First-principles data

compound	symmetry	theory	remark	result	experimental value
orthorhombic CsGdCdSe3	Cmcm	HSE06 hybrid DFT	-	calculated VBM–CBM gap 3.07 eV	band gap 2.54 eV (single crystal, (001) face)
tetragonal InPS4	I-4	revPBE+D3	-	calculated VBM–CBM gap 2.33 eV	band gap 3.44 eV
C14 Laves phase NbFe2	-	r2SCANh	-	unit-cell edge length a 4.935 angstrom; unit cell dimension c 7.997 angstrom	a = 4.83, c = 7.89 Å (C14)
orthorhombic PdSe2	Pbca	HSE06+D3	-	calculated E_g^dir 1.18 eV	-
gamma-copper(I) iodide	-	BLYP	without LO-TO splitting	highest phonon wavenumber at q = 0 (without LO–TO splitting) 96 cm⁻¹	highest zone-centre phonon 133 cm⁻¹ (single crystal, 80 K, Raman)
chalcopyrite copper gallium sulfide	I-42d	r2SCAN-L	-	unit-cell edge length a 5.340 angstrom; unit cell dimension c 10.548 angstrom	a = 5.36, c = 10.49 Å (tetragonal)
cubic barium hexaboride	Pm-3m	vdW-DF2	-	bulk modulus B 139 GPa	-
rhombohedral Sr3Cr2O8	R-3m	HSEsol	-	spin magnetic moment μ_S on the chromium atom 0.74 Bohr magnetons	-
cubic zinc chromite	Fd-3m	DFT (PBE)	the highest of several	LO phonon frequency at Γ 643 cm⁻¹	-
α-calcium fluoride	-	vdW-DF3-opt2	-	ν_TO(Γ) 255 cm⁻¹	zone-centre TO phonon 257 cm⁻¹ (fluorite, F1u mode, infrared)
hexagonal InGaO3	-	revTPSS	-	unit-cell edge length a 3.346 angstrom; unit cell dimension c 12.082 angstrom	a = 3.31, c = 12.039 Å (database record of J. Inorg. Nucl. Chem. 30)
M'-yttrium tantalate	P2/c	BLYP	-	unit-cell edge length a 5.155 angstrom; lattice parameter b 5.786 angstrom; unit cell dimension c 5.362 angstrom; lattice parameter β 94.72 degrees	a = 5.11, c = 5.292 Å (XRD, on the paper's own axes)
hexagonal gallium(II) sulfide	-	HSE06+D3	-	elastic stiffness c33 49.4 GPa; elastic stiffness c44 12.1 GPa; elastic stiffness c66 46.6 GPa	C33 36 GPa, C44 9.8 GPa (Brillouin scattering by Polian et al.), C66 44.3 GPa (Brillouin scattering by Polian et al.)
trigonal manganese(II) iodide	P-3m1	PBE0	-	unit-cell edge length a 4.168 angstrom; unit cell dimension c 7.624 angstrom	a = 4.146 Å (hexagonal)
orthorhombic CsYCdSe3	Cmcm	DFT-LDA	-	unit-cell edge length a 4.165 angstrom; lattice parameter b 15.457 angstrom; unit cell dimension c 10.831 angstrom	a = 4.239, b = 15.819, c = 11.064 Å (153 K, diffraction, on the paper's own axes)
monoclinic magnesium thiogallate	C2/c	r2SCAN+D3	-	static dielectric constant 9.2	-
monoclinic strontium yttrium tantalate	P2_1/c	r2SCANh	-	calculated VBM–CBM gap 5.31 eV	band gap 4.7 eV (powder, diffuse reflectance)
KLuW2O8	C2/c	PBE0	-	calculated E_g^dir 5.95 eV	-
rutile nickel fluoride	-	DFT (PBEsol)	-	orientation-averaged shear modulus G 42.1 GPa; polycrystalline elastic modulus E 114 GPa; isotropic Poisson ratio ν 0.349; elastic stiffness c11 147 GPa; elastic stiffness c12 115 GPa; elastic stiffness c13 99.0 GPa	shear modulus 45.2 GPa (single crystal, Voigt-Reuss-Hill average of measured single-crystal constants), Poisson's ratio 0.331 (rutile, 300 K, Hill average from single-crystal elastic constants, ultrasonic pulse), C11 145 GPa (300 K, ultrasonic pulse superposition), C12 110.4 GPa (300 K, ultrasonic pulse superposition), C13 90.9 GPa (300 K, ultrasonic pulse superposition)
modified-fluorite ruthenium dioxide	-	BLYP	-	elastic stiffness c33 429 GPa; elastic stiffness c44 149 GPa; elastic stiffness c66 149 GPa	C44 144 GPa (Brillouin scattering)
rock-salt potassium bromide	Fm-3m	RPBE	-	NAC-corrected ω_max at Γ 140 cm⁻¹; LO phonon frequency at Γ 140 cm⁻¹	zone-centre LO phonon 167 cm⁻¹ (NaCl structure, 90 K, inelastic neutron scattering)
monoclinic indium(III) bromide	C2/m	rVV10	-	unit-cell edge length a 6.830 angstrom; lattice parameter b 11.822 angstrom; unit cell dimension c 6.670 angstrom; lattice parameter β 109.45 degrees	a = 6.646, b = 11.641, c = 6.633 Å (diffraction, on the paper's own axes)
Ru2Si3	Pbcn	PET-OMATPES (a learned potential that was trained on r2SCAN), at its own relaxed structure and not DFT's	-	volume 13.8 A^3/atom	volume 13.45 Å³/atom (diffraction)
cubic ErPdSb	F-43m	vdW-DF3-opt2	-	volume 23.0 A^3/atom	-